| crystal | space group | system | method | remark | result | measured |
|---|---|---|---|---|---|---|
| MgCdS2 | R3m | -0.5% [0001] uniaxial strain | r²SCAN | - | lattice constant a 4.086 Å; lattice constant c 19.87 Å; density 3.483 g/cm³; mean distance to the nearest neighbour 2.468 Å; shortest distance from Mg to its first shell of neighbours 2.437 Å; longest distance from Mg to its first shell of neighbours 2.469 Å | - |
| Pb2GeSSe2 | I4mm | - | GGA-PBEsol | - | volume 26 Å³/atom | - |
| palladium diselenide | P21/c | - | HSE | - | calculated band gap 0.0 eV | PdSe2 (Pbca): band gap 0.4 eV (thermal gap) |
| Y2B3C | Imm2 | - | r²SCAN | - | volume 11 Å³/atom | - |
| NiAgSn | I4/mmm | - | r²SCAN+rVV10 | - | energy of formation 0.0 eV/atom | - |
| Na2LiRhH6 | P-3m1 | - | optB88-vdW | - | volume 12 Å³/atom | - |
| MgSc2Te4 | R-3m | - | r²SCAN+rVV10+SOC | - | hole mass (harmonic mean over directions) 0.394 m_e | - |
| SrTaP2O8 | C2/m | same cell size and shape as SrVP2O8 | PET-OMat-S (machine-learned potential) | without LO-TO splitting | top optical phonon 1167 cm-1 | - |
| AuSbAs | P3m1 | - | mBEEF | doubtful | mean Fermi velocity 9.389 10⁵ m/s | - |
| Hf3NbC2N2 | Cmmm | - | GGA-PBEsol | - | volume 12 Å³/atom | - |
| TiCoPtCu | F-43m | - | r²SCAN | - | volume 13 Å³/atom | - |
| Ti2Ni | I4/mmm | - | HISS | - | calculated band gap 0.0 eV | - |
| gamma′-trinickel aluminide | - | - | optB86b-vdW | - | volume 11 Å³/atom | - |
| KNaO | Cmce | - | DFT-LDA | - | volume 18 Å³/atom | - |
| GeCO2Cl | C2/m | - | GGA-PBEsol | - | volume 17 Å³/atom | - |
| Ga4PAs2Sb | Pmm2 | - | PET-OMAD-S (machine-learned potential) | - | elastic Debye temperature 303.9 K | - |
| BaCa3Ge8 | R32 | -1.5% [0001] uniaxial strain | PET-MAD-S 1.6 (machine-learned potential) | - | volume 25 Å³/atom | - |
| wurtzite zinc oxide | - | biaxial ε∥ = -1.5%, (10-10) plane | GGA-PBEsol | - | calculated smallest direct gap 0.701 eV | unstrained ZnO (P63mc): band gap 3.4 eV |
| KNaZnTe2 | I-4m2 | - | MS2 | - | energy of formation -0.7 eV/atom | - |
| Sc3GaAlN5 | R3m | -3% [0001] uniaxial strain | r²SCAN | - | lowest optical phonon at the zone centre (negative if imaginary) 70.02 cm⁻¹; mean electronic relative permittivity 5.837; long-wavelength refractive index (mean over directions) 2.416; birefringence (extraordinary less ordinary index) -0.054 | - |
| stannous fluoride | C2/m | - | G0W0+BSE | - | binding energy of the lowest direct exciton 0.533 eV; energy of the lowest bright exciton 3.292 eV; refractive index at 589 nm with excitons 2.219 | - |
| Re6AlGe | Pm-3 | - | GGA-PBEsol | - | volume 14 Å³/atom | - |
| Zn2OSe | I-42d | - | v2-sregTM | - | hole mass (harmonic mean over directions) 0.358 m_e | - |
| Cr2AlGaS6 | Cm | - | optPBE-vdW | - | energy of formation -0.9 eV/atom | - |
| MgCd2ZnSSe3 | Pm | - | HSE | - | volume 26 Å³/atom | - |
| Sn2PbSi | I-42d | - | MACE-MPA-0 (machine-learned potential) | - | lowest optical phonon at the zone centre (negative if imaginary) 24.44 cm⁻¹ | - |
| Rb2MoF4Br2 | I4/mmm | - | DFT-LDA | - | energy of formation -2.5 eV/atom | - |
| Pd4AuIn | C2/m | - | r²SCAN+SOC | - | density of states within about 0.2 eV of the Fermi level 0.415 states/eV per atom | - |
| SrCaF2 | R-3m | - | GGA-PBEsol | - | density of states within about 0.2 eV of the Fermi level 0.244 states/eV per atom; shear modulus (Hill average) 21.33 GPa; Young's modulus (Hill average) 55.32 GPa; elastic constant C11 74.57 GPa; elastic constant C12 31.41 GPa; elastic constant C13 29.76 GPa | - |
| RbInO2 | R-3m | - | GGA-PBEsol | - | static permittivity 11 | - |
| Zr2AgCu | P4/mmm | - | GGA-PBEsol | - | elastic Debye temperature 292.8 K | - |
| yttrium sulfide | C2/c | - | HISS+SOC | - | calculated smallest direct gap 3.200 eV | Y2S3 (monoclinic, P21/m): band gap 2.58 eV |